DFT results

Compound  Space group  Case  Method  Volume [Å³/atom]  measured
Li₂PbPAs  P4mm  -  PBEsol  21  -
zinc blende GaN  F4̄3m  -  r2SCAN  11  GaN (P63mc): volume = 11.52 Å³/atom (diffraction)
GaB₂N₂P  Cm  -  PBEsol  13  -
Hf  Fm3̄m  -  PET-OMat-S (machine-learned potential)  22  Hf (P63/mmc): volume = 22.35 Å³/atom (diffraction)
NiAuSn₆Bi₂  C2  under biaxial strain of -0.75% in the (010) plane  PBEsol  24  -
GaAlSb2  C2/m  +2% biaxial strain in the (001) plane  PBE  24  -
rock salt LiI  -  -  PBE  27  volume = 27.00 Å³/atom (diffraction)
ordered Sn₀.₂₅Ge₀.₅Si₀.₂₅O₂  Pmmm  under biaxial strain of +1.5% in the (001) plane  PBE  10  -
Ga4TeSe2S  P3m1  P3m1 order with 0% unlike pairs  MACE-MPA-0+D3(BJ) (machine-learned potential)  25  -
Ge4Si3C  Pm  -  LDA  18  -
rhombohedral RbGeI₃  -  -  PET-OMat-S (machine-learned potential)  46  RbGeI3 (Pm-3m): volume = 43.07 Å³/atom (diffraction)
SrTiO₃  P4mm  -  PBE  12  SrTiO3 (Pm-3m): volume = 11.85 Å³/atom (diffraction)